* matlockite-type PbFBr: PET-OMAD-S (machine-learned potential) V/N 21.7 Å^3/atom; vs experiment: volume = 22.10 Å³/atom (diffraction)
* ZrGeO4 (P-4m2): DFT-PBE V/N 11.0 Å^3/atom; vs experiment: ZrGeO4 (I41/a): volume = 10.41 Å³/atom (diffraction)
* Hf3ZrS8 (C2/m), +3% uniaxial strain along [001]: rev-vdW-DF2 V/N 22.0 Å^3/atom
* zinc-blende hafnium(III) nitride: MS2 V/N 14.4 Å^3/atom; vs experiment: HfN (Fm-3m): volume = 11.53 Å³/atom (diffraction)
* SnGeSi (P3m1), -3% uniaxial strain along [11-20]: GFN1-xTB (tight binding) V/N 25.9 Å^3/atom
* LuAu2In (Fm-3m), +3% biaxial strain in the (001) plane: SevenNet-l3i5 (machine-learned potential) V/N 21.1 Å^3/atom; vs experiment: unstrained LuAu2In (Fm-3m): volume = 19.84 Å³/atom (diffraction)
* Ga₂NP (Amm2): r2SCAN+rVV10 V/N 18.0 Å^3/atom
* h-BN (P63/mmc), +1.6% uniaxial strain along [11-20]: DFT (LDA) V/N 8.8 Å^3/atom; vs experiment: unstrained BN (P63/mmc): volume = 9.04 Å³/atom (diffraction)
* wurtzite gallium monophosphide (P6₃mc), +2% biaxial strain in the (0001) plane: DFT-PBE V/N 21.5 Å^3/atom; vs experiment: unstrained GaP (F-43m): volume = 20.24 Å³/atom (diffraction)
* Al₂AsP (R3m): DFT-PBE V/N 22.2 Å^3/atom
* Nb₂TiRe (P2/m): MACE-MPA-0 (machine-learned potential) V/N 16.8 Å^3/atom
* Ti₃Sn (Pm3̄m): DFT-PBE V/N 18.0 Å^3/atom
* bcc nickel: DFT-PBE V/N 11.0 Å^3/atom; vs experiment: Ni (Fm-3m): volume = 10.94 Å³/atom (293 K, diffraction)
* BiSbTe₃ (Immm): DFT-PBEsol V/N 31.6 Å^3/atom
* Cd5Se2Te3 (I-4m2), at 2 GPa: DFT-PBE V/N 32.0 Å^3/atom
* Mo6SbS8 (R-3), +1.5% biaxial strain in the (0001) plane: GFN1-xTB (tight binding) V/N 18.9 Å^3/atom
* MgZnO₂ (P3m1): PBE+D3 V/N 12.2 Å^3/atom
* Fe (elemental iron) (I4/mmm): DFT (LDA) (remark: doubtful) V/N 9.6 Å^3/atom; vs experiment: Fe (Im-3m): volume = 11.77 Å³/atom (300 K, diffraction)
* YHF₂ (P4/mmm): SevenNet-l3i5 (machine-learned potential) V/N 20.6 Å^3/atom
* RuFe₂Ni (P4/mmm), at 15 GPa: MACE-MPA-0 (machine-learned potential) V/N 11.5 Å^3/atom
* Ba₂FeNbO₆ (barium ferroniobate) (P4/mmm), +1.6% biaxial strain in the (001) plane: DFT-PBEsol V/N 13.4 Å^3/atom
* LiLaSb₂O₇ (I4̄m2), -1.5% biaxial strain in the (001) plane: PET-OMat-S+D3(BJ) (machine-learned potential) V/N 13.6 Å^3/atom
* Cs₂HfPAs (Immm): DFT-PBE V/N 41.0 Å^3/atom
* PbSiGe₂ (P3m1), +1.5% biaxial strain in the (0001) plane: DFT-PBE V/N 27.7 Å^3/atom
* TaN (tantalum(III) nitride) (P6₃/mmc): DFT-PBE V/N 10.7 Å^3/atom; vs experiment: volume = 9.89 Å³/atom (diffraction)
* WReO₆ (P4/mmm): vdW-DF-cx V/N 13.5 Å^3/atom
* TaSnTe₄ (P6̄m2): rev-vdW-DF2 V/N 29.2 Å^3/atom
* CaAg (Cmcm), +1% biaxial strain in the (001) plane: DFT (LDA) V/N 25.1 Å^3/atom; vs experiment: unstrained CaAg (Cmcm): volume = 27.22 Å³/atom (diffraction)
* Ru2RhPt (P3m1): SevenNet-0 (machine-learned potential) V/N 14.5 Å^3/atom
* Pt₂Ni₆GeSi₇ (Pm): SevenNet-0 (machine-learned potential) V/N 13.2 Å^3/atom
* WMo₃N₄ (P3̄m1): PET-OMat-S (machine-learned potential) V/N 10.1 Å^3/atom
* TiSiO₄ (titanium orthosilicate) (I4̄), +1% biaxial strain in the (110) plane: PET-OMat-S (machine-learned potential) V/N 21.1 Å^3/atom